First-principles data

CrTeO6 (P4mm), at 10 GPa by PET-MAD-S 1.6 (machine-learned potential) -> volume 12.2 A^3/atom
rock-salt MgS (Fm-3m) by GGA-PBEsol -> εs 14.6 [experiment: static permittivity 11 (rock salt)]
HfSnTe4, sheet by RPBE -> vacuum work function 4.74 eV
La3Sc (#44), under uniaxial strain of +2.4% in the [010] direction by r²SCAN (remark: doubtful: the average over energy may be far from the value at the Fermi level itself, and can even change the other way) -> electronic DOS in a window of about ±0.2 eV centered on the Fermi energy 1.615 states/eV per atom
Rb2Ni3PbF12 (#166) by PBE+U -> largest single-site spin moment (m_max) 1.840 Bohr magnetons
berlinite (AlPO4) (P3221) by GGA-PBEsol (remark: doubtful) -> hole effective mass (harmonic mean over directions) 3.782 m_e
Sn5Si7 (P3m1), -0.8% biaxial strain in the (10-10) plane by HSE -> calculated minimum direct band gap 0.253 eV
ordered Sn0.5Si0.5O2 (#7) by MACE-MPA-0 (machine-learned potential) -> softest optical mode frequency at q = 0 (negative if unstable) 53.87 cm^-1
Fe3Ni2 (#123), +1% (001) biaxial strain by GGA-PBEsol (remark: doubtful) -> E(ε) − E(0) 1.937 meV/atom
ZnO (zinc(II) oxide) (#136) by PET-OMat-S (machine-learned potential) -> G_VRH 34.99 GPa, VRH-averaged elastic modulus E 95.67 GPa, single-crystal elastic constant C11 145.2 GPa, single-crystal elastic constant C12 94.34 GPa, single-crystal elastic constant C13 102.7 GPa, single-crystal elastic constant C33 213.4 GPa [experiment: ZnO (P63mc): Young's modulus 119 GPa (ceramic, 298 K, 0.5% porosity); ZnO (zincite, P63mc): shear modulus 46.8 GPa (298 K, isotropic average)]
AlB3Sb4 (#38) by rVV10 -> calculated density 4.378 g/cc, mean nearest-neighbour distance 2.255 angstrom, unit-cell edge length a 3.904 angstrom, lattice parameter b 15.36 angstrom, lattice parameter c 13.83 angstrom, average Sb-site bond length (first coordination sphere) 2.268 angstrom
HfO2 (P42/nmc), at 5 GPa by r²SCAN -> calculated minimum direct band gap 5.388 eV [experiment: HfO2 (monoclinic, P21/c) at ambient pressure: smallest direct gap 5.61 eV (powder, 300 K, diffuse reflectance)]
PtFe5 (P-3m1) by GGA-PBEsol -> calculated density 10.71 g/cc, mean nearest-neighbour distance 2.501 angstrom, unit-cell edge length a 2.642 angstrom, lattice parameter c 12.16 angstrom, average nearest-neighbor distance at the 12-coordinate Fe site 2.578 angstrom
ordered W0.5Mo0.5N (#156), at 6 gigapascals by LDA+SOC -> electronic DOS in a window of about ±0.2 eV centered on the Fermi energy 0.336 states/eV per atom
Li3BiS3 (#161), at 20 gigapascals by HSE03 -> calculated minimum direct band gap 2.716 eV
Ba2Sn2Se3Te3 (#187) by GGA-PBE -> calculated density 5.629 g/cc, mean nearest-neighbour distance 3.027 angstrom, unit-cell edge length a 7.375 angstrom, lattice parameter c 7.088 angstrom, average nearest-neighbor distance at the 8-coordinate Sn site 3.062 angstrom